Calculated properties

Fe4Co4PtNi (space group P4mm), Mo on the Fe site (site 1 of 4), 1 of 16 replaced | r²SCAN | a 2.861 Å | c-axis length 14.51 Å | doped-site bond distance d_avg, averaged over the 8 nearest neighbours 2.510 Å | lattice volume change on a per-atom basis 1.174 %
In5GaP6 (space group P1), S on the P site (site 2 of 3), 1 of 18 replaced | r2SCAN+SOC (remark: doubtful) | ΔE_sub 0.33 eV
LaSb (space group P4/mmm), (110) surface, 17.5 Å film | HSE (remark: doubtful: it includes the strain energy of another functional's geometry) | γ_surf 0.69 J/m2
InGa3TeSe3 (space group P3m1), Cl substituting for Se (site 2 of 3), 1 in 12 | DSH (remark: doubtful) | theoretical maximum gap around the Fermi energy 0.497 eV | net μ_spin per cell 0.000 μB | maximum local spin moment 0.000 μB
(001) YScIr surface (space group Pnma), 4.3-Å-thick slab | HSE | theoretical band-gap energy 0.00 eV
Hf3CP (space group Cmcm) | GGA-PBEsol | heat of formation -1.11 eV atom⁻¹
CsAc2F7 (space group Cmmm), (100) surface, 11.6 Å film | HISS+SOC | conduction band minimum below the vacuum level 1.22 eV
zinc-blende MnSe (space group F-43m) | HSE | atomic volume 26.5 Å^3/atom; vs experimental value: volume = 24.64 Å³/atom (diffraction)
TaGeTe4, Bi on the Ge site in a sheet, 1 of 6 replaced | r²SCAN (remark: doubtful: the cells may differ in a second way, such as a distortion that only some of them made, so their differences needn't come from the stated change) | work function 4.68 eV
Mg3IrAu2 (space group P4/mmm), (110) surface, 13.4 Å film | r2SCAN+SOC (remark: doubtful: it includes the strain energy of another functional's geometry) | γ_surf 1.31 J/m2
orthorhombic SiSe2 (space group Ibam) | HSE06+D3(BJ) | theoretical maximum gap around the Fermi energy 2.696 eV | theoretical energy gap between occupied and unoccupied states 2.696 eV; vs experimental value: SiSe2 (phase not stated): band gap = 2.4 eV
wurtz-kesterite Li2CoSnS4, Zn on the Li site (site 2 of 2), 1 of 8 replaced | N12 | net μ_spin per cell 11 μB | maximum local spin moment 2.123 μB
Hg3Zn2Se5 (space group Cm), Ag on the Hg site (site 2 of 3), 1 of 9 replaced | r²SCAN | ΔE_sub 0.57 eV
CaNbBi2O8 (space group Cmmm), (010) surface, 10.7 Å film | vdW-DF-cx | electronic density of states near the Fermi level (within about 0.2 eV) 0.166 states/eV per atom
Mn6CN2 (space group P-31m), neutral H interstitial, 27-atom cell | DFT-LDA | electronic density of states near the Fermi level (within about 0.4 eV) 0.973 states/eV per atom | spin polarization around the Fermi energy 13.42 % | net μ_spin per cell 32.36 μB | maximum local spin moment 1.842 μB
Pb3S2Se (space group Immm), (100) surface, 4.2 Å film | HSE | ionisation energy 5.16 eV